| compound | space group | system | functional | remark | result | measured |
|---|---|---|---|---|---|---|
| MoReS2TeSe | Pm | 1 + 1 superlattice | PBE+D3(BJ) | - | average distance from Se to its 3 nearest neighbors 2.543 Å; average distance from Te to its 3 nearest neighbors 2.741 Å | - |
| SSeTi | - | ultrathin sheet, two monolayers stacked with a 180° twist, selenium above sulfur | DFT-LDA | - | density of states N(E) averaged over approximately EF ± 0.2 eV 0.251 states/eV per atom | - |
| NbAs (niobium arsenide) | I41md | - | DFT (PBEsol) | - | density 8.133 g/cc; average distance from each atom to its closest neighbor 2.602 Å; cell parameter a 3.438 Å; unit-cell edge length c 11.59 Å; average distance from As to its 6 nearest neighbors 2.606 Å | density 7.93 g/cm³ (tetragonal), a = 3.449, c = 11.665 Å |
| Mo2SSe2Te | R3m | (2,2) superlattice | optB88-vdW | - | formation energy -0.59 eV/atom | - |
| CoNiRhRu | Pm | (1,1) superlattice | SCAN | doubtful: it includes the strain energy of another functional's geometry | formation energy 0.10 eV/atom | - |
| cubic perovskite barium zirconate | - | - | DFT (PBEsol) | - | volume per atom 14.6 Å³/atom | volume 14.73 Å³/atom (diffraction) |
| WO2 (tungsten dioxide) | - | ultrathin sheet | DFT-LDA | doubtful: it includes the strain energy of another functional's geometry | formation energy -2.28 eV/atom | - |
| CrFeTe2 | Pmmn | 2 + 2 superlattice | SevenNet-l3i5 (machine-learned potential) | - | formation energy 0.01 eV/atom | - |
| SSeZr | I212121 | - | MACE-MPA-0+D3(BJ) (machine-learned potential) | doubtful: it relaxed to a cell whose proportions differ from the given one's by over 8% | volume per atom 29.2 Å³/atom | - |
| TaNbMo2S8 | Pm | 2 + 2 superlattice | DFT-LDA | doubtful: it includes the strain energy of another functional's geometry | formation energy -1.25 eV/atom | - |
| AsCaIMg | Pmm2 | - | DFT (PBEsol) | - | calculated band gap Eg 1.02 eV | - |
| Cd2O8SSe | Amm2 | (1,1) superlattice | DFT (PBE) | - | volume per atom 14.5 Å³/atom | - |
| HfO8SnTiZr | P2 | (1,1) superlattice | DFT (PBEsol) | - | average distance from Ti to its 6 nearest neighbors 1.973 Å; average distance from Sn to its 6 nearest neighbors 2.070 Å | - |
| Al2CuS4 | - | ultrathin sheet, double layer, interlayer rotation 180°, S–S eclipsed across the interface | PBE+D3(BJ) | - | cell parameter a 3.545 Å; average distance from each atom to its closest neighbor 2.259 Å; distance between the outermost atomic planes 21.62 Å; interlayer separation d (center to center) 12.49 Å | - |
| AgPb | P4/nmm | (2,2) superlattice | DFT (PBEsol) | - | density of states N(E) averaged over approximately EF ± 0.4 eV 0.440 states/eV per atom; Hill-averaged shear modulus GH 13.46 GPa; VRH Young's modulus 37.53 GPa; directionally averaged bare plasma frequency 7.144 eV; in-plane Drude plasma frequency 7.412 eV; Drude ħω_p (c-axis component) 6.576 eV | - |
| In4AlGaN6 | Pc | 2 + 2 superlattice | DFT (PBE) | doubtful: it includes the strain energy of another functional's geometry | formation energy -0.13 eV/atom | - |